compound	symmetry	system	theory	result	measured
BeZnF4	P3121	-	PBE	density 2.80 g/cm3; energy relative to competing phases 38 meV atom⁻¹; cohesive energy (E_coh) 4.31 eV per atom	-
Co9O8Cl2	P-4m2	-	r²SCAN	density 4.85 g/cm3; energy relative to competing phases 90 meV atom⁻¹; cohesive energy (E_coh) 4.65 eV per atom	-
Be3O2F2	Pmc21	-	r2SCAN+rVV10	density 2.89 g/cm3; energy relative to competing phases 33 meV atom⁻¹; cohesive energy (E_coh) 5.94 eV per atom	-
Mg5PbBi2	I-4m2	-	r²SCAN	cell volume per atom 29.5 Å^3/atom	-
PdMgLa	P-62m	-	r²SCAN	enthalpy of formation -0.66 eV per atom	-
AlGe2O6H	Pnma	-	G0W0 with the Bethe-Salpeter equation (from r2SCAN)	calculated G0W0+BSE optical gap 5.02 eV; energy of the lowest-lying direct excitonic state at the G₀W₀+BSE level 5.02 eV; calculated binding energy of the exciton associated with the optical gap 0.40 eV	-
ScHfFe3Ga	P-3m1	-	r²SCAN	largest site-resolved magnetic moment 2.42 μB; μ_0M 0.00 T; abs((N_↑ − N_↓)/(N_↑ + N_↓)) at E_F 0.0 %; FM stabilisation energy against the most favourable competing order -33 meV per magnetic atom	-
Li3AuO3	C2/m	-	HSE06	cell volume per atom 10.5 Å^3/atom	Li3AuO3 (P42/mnm): volume 10.60 Å³/atom (diffraction)
SnCs2As2	Ibam	-	the RPA on the volume (on PBEsol's orbitals)	equilibrium volume V_0 within the random phase approximation (RPA) 39.55 Å^3/atom	volume 39.40 Å³/atom (diffraction)
BaSrFe4O8	P-31m	-	r²SCAN	net magnetization 0.00 μ_B/atom	-
Al3Rh2La	Cmcm	-	r²SCAN	calculated E_g 0.00 eV	-
SiS2	P21/c	-	rev-vdW-DF2	cell volume per atom 22.8 Å^3/atom	SiS2 (I-42d): volume 21.34 Å³/atom (diffraction)
TcNdB2O8	P-1	-	r2SCAN+rVV10	cell volume per atom 13.5 Å^3/atom	-
Na3AgCu2O6	Pmmm	-	r2SCAN+rVV10	net magnetization 0.00 μ_B/atom	-
VCsCl3	P63/mmc	element: V	PBEsol+U+V (U and V by linear response)	maximum local magnetic moment (PBEsol+U+V) 2.47 μB	-
In2AgLiTe4	I-42m	-	HSE06	calculated min. direct gap 1.22 eV	-
As2O3	Fdd2	gap: HSE06, wavelength: 589, thickness: 500	r2SCAN+rVV10 with independent particles and HSE06's gap, at long wavelengths	static refractive index in the independent-particle approximation 1.94; independent-particle birefringence Δn in the long-wavelength limit 0.087	As2O3 (claudetite): refractive index 1.92 (at 589 nm, anisotropic crystal); As2O3 (claudetite, P21/c): size of the birefringence 0.14 (greatest minus least index)
B2 TlCl	-	-	HSE06+D3	calculated E_g 2.73 eV	band gap 3.2 eV (cubic)
M-Nb2O5	-	-	r2SCAN+rVV10	cell volume per atom 14.1 Å^3/atom	volume 14.29 Å³/atom (diffraction)
Na3TaTe4	P-43m	-	PBE	density 2.86 g/cm3; energy relative to competing phases 44 meV atom⁻¹; cohesive energy (E_coh) 3.25 eV per atom	-
LaP2	Pnma	-	r²SCAN	density 4.90 g/cm3; energy relative to competing phases 123 meV atom⁻¹; cohesive energy (E_coh) 4.72 eV per atom; N(E_F) 0.25 per eV per atom	LaP2 (high-temperature LaAs2 type, Cc): density 4.86 g/cm³ (single crystal)
AlBa2SbO6	Fm-3m	-	PBEsol, harmonic	lowest Γ-point optical phonon frequency (PBEsol, negative if imaginary) 137 cm^-1; highest zone-centre vibrational frequency in PBEsol neglecting LO–TO splitting 713 cm^-1; lowest cell-doubling zone-boundary phonon frequency from PBEsol (imaginary frequencies given as negative) 98 cm^-1; largest imaginary phonon frequency from PBEsol (shown as negative, 0 if none) 0 cm^-1; maximum phonon frequency (PBEsol) 713 cm^-1; average phonon frequency (PBEsol) 318 cm^-1	-
GdPtSi	Pnma	-	PBE	cell volume per atom 19.2 Å^3/atom	-
ZrHfP	P63mc	-	r²SCAN	largest site-resolved magnetic moment 0.05 μB; μ_0M 0.05 T; abs((N_↑ − N_↓)/(N_↑ + N_↓)) at E_F 42 %	-